DFT results

Hf2N2O in I4/mmm, at 4.5 GPa | WC | computed band gap: 1.88 eV
B1-MoN in Fm-3m | r2SCAN | volume: 10.1 Å³ per atom [lab value: MoN (P63mc): volume = 10.01 Å³/atom (diffraction)]